formula, space group, system, theory, remark, result, observed
CdInAsS, R3m, -, DD-r²SCANH, -, calculated widest band gap in the vicinity of the Fermi level 1.050 eV; calculated HOMO-LUMO energy gap ΔE_HL 1.050 eV, -
CaPt3Si, I4mm, -, SevenNet-l3i5 (machine-learned potential), -, mean atomic volume 18.0 Å3/atom, -
Li2Sb, P31c, "Cu dopant on a Li site (CuLi) (13-fold site), 1 in 36", SG4, doubtful, energy of substitution 1.15 eV, -
HfNb2TiO8, Pmm2, "neutral Nb vacancy (VNb) (site 2 of 2), 24-atom cell, from the pure elements", PET-MAD-S 1.6 (machine-learned potential), -, E_form 4.80 eV, -
Rb5NaO2Te, P4/mmm, "neutral O vacancy (VO), 36-atom cell, from the pure elements", HSE06, doubtful: it includes the strain energy of another functional's geometry, E_form 2.61 eV, -
Ru5Ni3, P3m1, "Cu dopant on a Ru site (CuRu) (site 2 of 5), 5% Cu", PBEsol, doubtful, total spin moment per cell 1.469 μ_B, -
(100)-oriented Pb5S3SeTe surface, Imm2, 6.4 Å film, HISS+SOC, -, calculated bandgap energy 0.00 eV, -
WMoCuAl5, P4/mmm, "neutral W on the Mo site (WMo), 32-atom cell, from the pure elements", MACE-MPA-0 (machine-learned potential), -, E_form 0.48 eV, -
Ta2Ni5, Ibam, "(110) surface, 11.0 Å film", HSE06, -, DOS within ~0.2 eV of E_F 0.454 states/eV per atom, -
zinc-blende ZnSe, F-43m, -, r2SCAN, -, unit cell dimension a 5.665 angstrom, a = 5.667 Å (cubic)
CeSeCl, P4/nmm, -, HSE06, -, magnetization M 0.33 μB per atom, -
LaY4P5, Immm, "(001) surface, 10.0 Å film", SevenNet-0 (machine-learned potential), -, surface formation energy 1.44 J/m², -
Ag4Zn5Al, P4/mmm, -, r2SCAN, -, DOS within ~0.2 eV of E_F 0.260 states/eV per atom, -
BaAuSn, -, "(11-20)-oriented slab, about 12 Å thick", PBEsol, -, unit cell dimension a 4.321 angstrom; b 8.414 angstrom; average nearest-neighbor distance 2.969 angstrom; vertical distance between the top and bottom atoms 10.15 angstrom, -
Rh5Pt2, I4/mmm, -, PBEsol, -, formation energy per atom -0.01 eV per atom, -
(100)-oriented TiNiGeSi surface, Pmn21, 7.7 Å film, PBEsol, -, surface formation energy 1.39 J/m², -
Cd2Zn5S7, Cm, "Mg dopant on a Cd site (MgCd) (site 1 of 2), 1 in 4", HSE06, -, calculated widest band gap in the vicinity of the Fermi level 2.983 eV; calculated HOMO-LUMO energy gap ΔE_HL 2.983 eV, -
(100)-oriented FeNi4Al surface, C2/m, 3.8 Å film, HSE06, doubtful: it includes the strain energy of another functional's geometry, surface formation energy 1.87 J/m², -
CrIr3, Pm-3m, -, BEEF-vdW, -, DOS within ~0.4 eV of E_F 0.792 states/eV per atom; spin polarisation near the Fermi level 37.15 %; largest local spin magnetic moment μ_spin 1.800 μ_B, -
TiCu2, P6/mmm, -, optB86b-vdW, doubtful: it includes the strain energy of another functional's geometry, formation energy per atom -0.12 eV per atom, -
Au2Ag7Ga2, C2/m, -, HSE06, doubtful: it includes the strain energy of another functional's geometry, formation energy per atom -0.04 eV per atom, -
As2SSe2, C2/m, -, HSE06+D3(BJ), -, calculated widest band gap in the vicinity of the Fermi level 1.110 eV; calculated HOMO-LUMO energy gap ΔE_HL 1.110 eV, "As2SSe2 (amorphous): optical gap = 1.62 eV (298 K, photon energy where absorption coefficient is about 8 cm-1, optical transmission)"
BeInAlSe4, I-4, "neutral Al on the In site (AlIn), 56-atom cell, from the pure elements", r²SCAN+SOC, doubtful: it includes the strain energy of another functional's geometry, E_form -0.71 eV, -
TaNb8, I4/mmm, -, HSE06, doubtful: it includes the strain energy of another functional's geometry, formation energy per atom 0.00 eV per atom, -
CaFeO3, Pnma, -, HISS, -, largest local spin magnetic moment μ_spin 3.731 μ_B, "ordered moment = 3.5 μB (for Fe, the larger of two Fe moments, in a spiral model, at 15 K, by neutron diffraction, on a powder)"
(110)-oriented AcSCl surface, F-43m, 7.4 Å film, PBEsol, -, surface formation energy 0.54 J/m², -
Rb2VMnF6, Fm-3m, "Ti dopant on a vanadium site (Ti_{V}), 1 in 4", r2SCAN, -, total spin moment per cell 9 μ_B; largest local spin magnetic moment μ_spin 4.593 μ_B, -
Ag4Fe2Sn2Se7S, Pm, -, PET-OMat-S (machine-learned potential), not the ground state, formation energy per atom -0.22 eV per atom, -
(11-20)-oriented Ca4N2ClI surface, R-3m, 9.2 Å film, r2SCAN, -, surface formation energy 0.83 J/m², -
SnAg, P63/mmc, -, r²SCAN+SOC, -, mean atomic volume 23.1 Å3/atom, -
CsCrSe2, R3m, -, r2SCAN, -, elastic modulus C44 25.13 GPa; largest local spin magnetic moment μ_spin 3.157 μ_B; polycrystalline Poisson's ratio ν (Hill average) 0.247; aggregate compressional wave velocity V_P 3.959 km/s; transverse acoustic velocity v_T in polycrystalline form 2.295 km/s; Debye temperature from elastic constants 254.6 K, -
MgLa2Ni4Sb3, P-4m2, "neutral Mg-on-Sb antisite (5-fold site), 30-atom cell", r²SCAN+rVV10, -, DOS within ~0.4 eV of E_F 0.584 states/eV per atom, -